Calculated properties

rhombohedral GeTe | RPBE | cell volume per atom: 29.4 Å³/atom [experiment: GeTe (Fm-3m): volume = 27.27 Å³/atom (diffraction)]
ScCr4Mn (P-3m1) | DFT (PBE) | a-axis lattice constant: 4.871 angstrom | c-axis lattice parameter: 7.909 angstrom
Hf$_{4}$CSb$_{4}$ (I4/mmm) | DFT (PBE) | density of states within about 0.2 eV of the Fermi energy: 0.846 states/eV per atom
GeSiCSn (Pmm2) | PET-OMAD-S (machine-learned potential) | cell volume per atom: 18.1 Å³/atom
ReMoS2Se2 (P-6m2) | PBE+D3(BJ) | cell volume per atom: 18.7 Å³/atom
Pt2SSe3 (P3m1) | optB88-vdW | computed energy gap: 0.00 eV
SnMgTe$_{2}$ (P$\bar{6}$m2), at 1 GPa | HSE06 hybrid DFT (remark: doubtful: the step to a band edge, which was taken from another method's bands, may not hold here) | computed energy gap: 0.00 eV
CsLi$_{2}$FeO$_{3}$ (Pmmn) | PBE+U | a-axis lattice constant: 5.915 angstrom | unit cell dimension b: 5.937 angstrom | c-axis lattice parameter: 7.560 angstrom
WTa3Se6Te2 (P3m1) | rev-vdW-DF2 | formation energy per atom: -0.59 eV atom⁻¹
Cd3SeTe2 (Imm2), +1.2% shear strain between [010] and [100] | DFT-LDA | electron band mass: 0.05 mₑ
HfZrGeTiO$_{8}$ (I$\bar{4}$) | mBJ | electron band mass: 3.28 mₑ
tetragonal LiInO$_{2}$, uniaxial [001] strain of +1% | LDA (VWN) | computed direct band gap: 2.523 eV